First-principles data

At the GGA-PBEsol level, Be2SSe [P-4m2] (+2% biaxial strain in the (100) plane) shows a lowest optical phonon at the zone centre (negative if imaginary) of 180.1 cm⁻¹, a mean lattice thermal conductivity at 300 K of 66.94 W/(m K), a lattice thermal conductivity across the c axis at 300 K of 72.84 W/(m K), a lattice thermal conductivity along the c axis at 300 K of 55.15 W/(m K) and a mean lattice thermal conductivity at 300 K with a single isotope of each element of 86.78 W/(m K).

According to PET-OMAD-S (machine-learned potential), ordered Al<sub>0.5</sub>Ga<sub>0.5</sub>As<sub>0.5</sub>Sb<sub>0.5</sub> [Cc] (remark: without LO-TO splitting) has a highest zone-center phonon of 337 cm⁻¹.

According to r²SCAN+D3(BJ), Sr<sub>2</sub>CuInO<sub>3</sub>Se [P4/nmm] has a calculated smallest direct gap of 0.880 eV. Measurements on it find a band gap of 1.88 eV (powder, diffuse reflectance).

At the r²SCAN level, CaCu<sub>2</sub>As<sub>2</sub> [I4/mmm] shows a formation energy of -0.6 eV per atom.

According to PET-OMat-S+D3(BJ) (machine-learned potential), HgTe [Pnma] has a volume of 32 Å³ per atom. Experimentally, HgTe (F-43m) has a volume of 34.01 Å³/atom (diffraction).

According to PET-OMat-S+D3(BJ) (machine-learned potential), ordered In<sub>0.5</sub>Al<sub>0.5</sub>P<sub>0.25</sub>As<sub>0.75</sub> [Cm] has a volume of 25 Å³ per atom.

According to SevenNet-0 (machine-learned potential), Mg<sub>2</sub>ZnCu<sub>3</sub> [R-3m] has a lowest optical phonon at the zone centre (negative if imaginary) of 85.50 cm⁻¹.

According to HSE, CaLa2In [P4/mmm] has a density of states within about 0.2 eV of the Fermi level of 1.056 states/eV per atom and a mean Fermi velocity of 2.789 10⁵ m/s.